| Crystal | Symmetry | measured | Method | Remark | Result |
|---|---|---|---|---|---|
| Al3NP2 | P3m1 | - | DFT-PBE | - | calculated density 2.527 g/cc; mean NN distance 2.144 angstrom; a 3.634 angstrom; cell length c 9.012 angstrom; mean distance between the Al site and its first-shell neighbors 2.221 angstrom |
| AgAu2Sb2 | I4/mmm | - | DFT-PBE | - | calculated density 10.56 g/cc; mean NN distance 2.931 angstrom; a 3.923 angstrom; cell length c 15.23 angstrom; avg. NN distance at the Ag site (16 neighbors) 3.653 angstrom |
| B2 CsBr | - | density 4.488 g/cm³ (single crystal), a = 4.29 Å (CsCl type (B2), 298 K) | DFT-PBEsol | - | calculated density 4.639 g/cc; mean NN distance 3.671 angstrom; a 4.239 angstrom; avg. NN distance at the Br site (8 neighbors) 3.671 angstrom |
| Ba1 Cu2 Mn1 | No. 123 | - | DFT-PBEsol | - | calculated density 6.946 g/cc; mean NN distance 2.670 angstrom; a 3.272 angstrom; cell length c 7.133 angstrom; avg. NN distance at the Cu site (5 neighbors) 2.565 angstrom |
| Ag1 Ni1 P2 Sr1 | No. 119 | - | DFT-PBEsol | - | calculated density 6.204 g/cc; mean NN distance 2.529 angstrom; a 4.143 angstrom; cell length c 9.860 angstrom; avg. NN distance at the Sr site (16 neighbors) 3.183 angstrom |
| Co3TeO6 | R3 | a = 5.194, c = 13.824 Å (single crystal, 297 K, single-crystal X-ray diffraction) | DFT-PBEsol | not the ground state | calculated density 6.354 g/cc; mean NN distance 1.984 angstrom; a 5.120 angstrom; cell length c 13.83 angstrom; avg. NN distance at the Co site (6 neighbors) 2.072 angstrom |
| Cs2 Hf1 I6 | No. 225 | a = 11.609 Å (diffraction) | DFT-PBEsol | - | calculated density 5.236 g/cc; mean NN distance 3.105 angstrom; a 11.52 angstrom; avg. NN distance at the Hf site (6 neighbors) 2.828 angstrom |
| Sc3AlO6 | R3 | - | DFT-PBE | - | calculated density 3.867 g/cc; mean NN distance 1.990 angstrom; a 5.238 angstrom; cell length c 13.98 angstrom; avg. NN distance at the Sc site (6 neighbors) 2.141 angstrom |